## Mg₂Cd₃TeS₄ in I4̄m2, #119
r²SCAN+rVV10 results
mean atomic volume: 25.6 Å^3/atom

## Sm₂RuSi (samarium ruthenium silicide) in Amm2, #38
r²SCAN results
mean atomic volume: 23.0 Å^3/atom

## ZrFeSi (zirconium iron silicide) in Pnma, #62
GGA-PBEsol results
mean atomic volume: 14.4 Å^3/atom

## CuSe in P63mc
r²SCAN results
mean atomic volume: 20.1 Å^3/atom
measured: CuSe (P63/mmc): volume 19.31 Å³/atom (diffraction)

## ScAl4N5 in R3m
r²SCAN results
mean atomic volume: 10.8 Å^3/atom

## Zr₃Si₂₁N₃₂ in P6̄, #174
r²SCAN results
mean atomic volume: 10.8 Å^3/atom

## U2Pt2Sn in P42/mnm
r²SCAN results
mean atomic volume: 22.6 Å^3/atom

## pyrochlore Lu₂V₂O₇
r²SCAN+U results
mean atomic volume: 11.0 Å^3/atom

## Sc₂Hf₃C₄N in R3̄m, #166
r²SCAN results
mean atomic volume: 12.3 Å^3/atom

## Sr₂ZrSnO₆ (strontium zirconium tin oxide) in P2₁/c, #14
r²SCAN results
mean atomic volume: 13.6 Å^3/atom

## Cs₃K₂Ti₈O₁₈ (cesium potassium titanium oxide) in Pm, #6
r²SCAN results
mean atomic volume: 15.4 Å^3/atom

## ScClF₂ in Cmcm, #63
HSE06+D3 results
mean atomic volume: 18.6 Å^3/atom

## Bi₁₂TeO₂₀ in I23, #197
GGA-PBEsol results
mean atomic volume: 16.3 Å^3/atom

## BaNiC₂ (barium nickel carbide) in P4/mmm, #123, no spin
r²SCAN results
mean atomic volume: 21.2 Å^3/atom

## LaOI in R3̄m, #166
r²SCAN results
mean atomic volume: 28.1 Å^3/atom
measured: LaOI (P4/nmm): volume 26.12 Å³/atom (diffraction)

## NH₄AgMg₂F₆ in I4̄2m, #121
HSE06 results
mean atomic volume: 9.2 Å^3/atom